Calculated properties

[r2SCAN+D3(BJ)] GeSiC2 [P63mc]: mean atomic volume = 11 A^3/atom
[PET-MAD-S 1.6+D3(BJ) (machine-learned potential)] ZnTe [F-43m]: mean atomic volume = 28 A^3/atom [measured: volume 28.08 Å³/atom (diffraction)]
[PBE+D3(BJ)] trigonal Al8Te4Se3S [P3m1], biaxially strained by -3.6% in the (0001) plane: calculated direct band gap = 1.221 eV
[DFT (r2SCAN)] orthorhombic WGeO4 [Pnna], biaxially strained by -1% in the (010) plane: a-axis lattice constant = 5.491 Å, lattice parameter b = 11.47 Å, length of lattice vector c = 4.937 Å, density = 6.847 g cm⁻³, mean nearest-neighbor separation = 1.869 Å, smallest first-neighbour distance of tungsten = 1.815 Å
[DFT (PBE)] Si2GeO6 [C222], +1% biaxial strain in the (001) plane: mean atomic volume = 15 A^3/atom
[DFT (PBEsol)] rhombohedral aluminium oxide (Al2O3) [R3m], biaxially strained by -3% in the (0001) plane (remark: without LO-TO splitting): top zone-centre optical mode = 977 cm^-1 [measured: unstrained Al2O3 (corundum, R-3c): highest zone-centre phonon 751 cm⁻¹ (ceramic, Raman backscattering)]
[DFT (PBEsol)] niobium disulphide (NbS2), freestanding sheet, in the unit cell of NbSe2: minimum optical phonon frequency ω_min at the Γ point (imaginary modes negative) = 194.9 cm^-1
[DFT (PBE)] orthorhombic TiSnO4 [Pnc2], uniaxial strain ε = -0.8% along [010]: mean atomic volume = 11 A^3/atom
[DFT (PBEsol)] AuInCr4Te8 [F-43m]: mean atomic volume = 27 A^3/atom
[TPSS] Li3AgC2O6 [C2/m], at 12 GPa (remark: doubtful): hole effective mass (harmonic mean over directions) = 1.444 m0
[PBE+D3(BJ)] Na2InSn [P63/mmc]: formation energy per atom = -0.1 eV atom⁻¹
[HSE06@PBE] Cs2CdSe2O6 [R-3m]: calculated VBM–CBM gap = 5.3 eV
[PBE+D3(BJ)] trigonal Bi2SbSe3 [P3m1], +2% equibiaxial strain in (0001), other strain components zero: mean nearest-neighbor separation = 2.933 Å, smallest first-neighbour distance of bismuth = 2.893 Å, longest Bi–neighbour distance in the first coordination sphere = 3.103 Å
[DFT (PBE)] tetragonal HfWC2 [P4/mmm], in the unit cell of HfTiC2: bulk modulus B0 = 287 GPa
[PET-OMAD-S (machine-learned potential)] trigonal ordered Ga0.75Al0.25N [P3m1]: elastic stiffness constant C44 = 89.41 GPa, polycrystalline Poisson's ratio ν (Hill average) = 0.265, Vickers hardness (empirical model) = 15.76 GPa, aggregate compressional wave velocity VP = 7.746 km s⁻¹, polycrystalline shear wave velocity = 4.381 km s⁻¹, θD^el = 649.2 K
[DFT (LDA)] cubic ordered Si0.375Ge0.625 [P-43m], +1% equibiaxial strain in (001), other strain components zero: minimum optical phonon frequency ω_min at the Γ point (imaginary modes negative) = 91.60 cm^-1